{"compound": "cadmium cobalt fluoride CdCoF₅", "space_group": "Immm, #71", "system": "spins alternating (001) planes", "method": "LDA", "calculated electronic band gap [eV]": 0.00}
{"compound": "PbSnS2", "space_group": "P21/m", "expt.": "PbSnS2 (Pnma): optical gap 1.05 eV", "method": "GW (G0W0 from HSE06)", "calculated electronic band gap [eV]": 1.20}
{"compound": "Cu2MnGeS4", "space_group": "I-42m", "system": "+2% biaxial strain in the (001) plane", "expt.": "unstrained Cu2MnGeS4 (Pmn21): band gap 1.9 eV", "method": "sX-LDA", "calculated electronic band gap [eV]": 1.72}
{"compound": "O", "space_group": "P41212", "method": "DD-RSH-CAM", "calculated electronic band gap [eV]": 10.65}
{"compound": "KTiF₂Cl₂", "space_group": "P4/mmm, #123", "method": "HSE06", "calculated electronic band gap [eV]": 0.00}
{"compound": "lead tin zinc telluride PbSn₂ZnTe₄", "space_group": "Pmm2, #25", "system": "at 1.5 GPa", "method": "LDA", "calculated electronic band gap [eV]": 0.00}
{"compound": "tetragonal strontium titanium trioxide", "system": "-2% biaxial strain in the (001) plane", "expt.": "unstrained SrTiO3 (perovskite, I4/mcm): band gap 3.22 eV (single crystal, 8 K, photoluminescence)", "method": "PBEsol0", "calculated electronic band gap [eV]": 4.23}
{"compound": "Al3W3Mo2", "space_group": "Cmm2", "method": "HSEsol", "calculated electronic band gap [eV]": 0.00}
{"compound": "strontium tin sulfide Sr₃SnS", "space_group": "Pm-3m, #221", "method": "LDA", "calculated electronic band gap [eV]": 0.00}
{"compound": "strontium calcium zinc phosphide SrCaZnP₂", "space_group": "Cmc2₁, #36", "system": "-3% biaxial strain in the (001) plane", "method": "PBEsol+D3(BJ)", "calculated electronic band gap [eV]": 0.82}
{"compound": "scandium indium selenide ScInSe₂", "space_group": "P-3m1, #164", "method": "HSE06", "calculated electronic band gap [eV]": 0.00}
{"compound": "RbSbSeTe", "space_group": "R3m, #160", "system": "on the lattice of KSbSeTe", "method": "B3PW91", "calculated electronic band gap [eV]": 1.69}